## monoclinic GeSi₂N₄ (P2₁/m), -1.2% biaxial strain in the (001) plane
GFN1-xTB (tight binding) results
mean atomic volume: 11.7 Å³ per atom

## orthorhombic ordered W₀.₅Mo₀.₅O₃ (Amm2), at 1.5 GPa
PBE results
mean atomic volume: 14.3 Å³ per atom

## cubic Tl₂InScF₆ (Fm3̄m)
PBEsol results
mean atomic volume: 18.5 Å³ per atom

## tetragonal In₂AlP₂Sb (I4̄m2), -0.75% biaxial strain in the (001) plane
LDA results
mean atomic volume: 25.7 Å³ per atom

## tetragonal Pb₂HfSnO₆ (P4/mmm)
PET-MAD-S 1.6 (machine-learned potential) results
mean atomic volume: 13.8 Å³ per atom

## K2AuAs (Cmcm)
PBEsol results
mean atomic volume: 28.8 Å³ per atom

## rhombohedral InGaPBi (R3m)
PBE+D3(BJ) results
mean atomic volume: 28.8 Å³ per atom

## tetragonal CoNi₂Cu (P4mm), -2% biaxial strain in the (001) plane
EAM (force field) results
mean atomic volume: 11.0 Å³ per atom

## rhombohedral TiSi₃O₈ (R3m)
PBE results
mean atomic volume: 19.0 Å³ per atom

## Au2P3 (C2/m), -1.6% uniaxial strain along [010]
PET-MAD-S 1.6 (machine-learned potential) results
mean atomic volume: 19.1 Å³ per atom
measured: unstrained Au2P3 (C2/m): volume = 18.77 Å³/atom (diffraction)

## trigonal Sn₂GeGa₅ (P3m1)
PET-MAD-S 1.6 (machine-learned potential) results
mean atomic volume: 23.9 Å³ per atom

## monoclinic Zr₂TiN₃ (P2₁/m), +1% biaxial strain in the (010) plane
SevenNet-0 (machine-learned potential) results
mean atomic volume: 11.6 Å³ per atom

## PbSi4C5 (P3m1)
PBE results
mean atomic volume: 12.0 Å³ per atom

## TiSiC2 (P3m1), P3m1 order with 12% unlike pairs
PBE results
mean atomic volume: 11.8 Å³ per atom

## tetragonal LaCa (P4/mmm)
r²SCAN results
mean atomic volume: 40.1 Å³ per atom

## monoclinic ordered NbWSe₃.₅Te₀.₅ (Cm), -3% biaxial strain in the (100) plane
PBE+D3(BJ) results
mean atomic volume: 20.0 Å³ per atom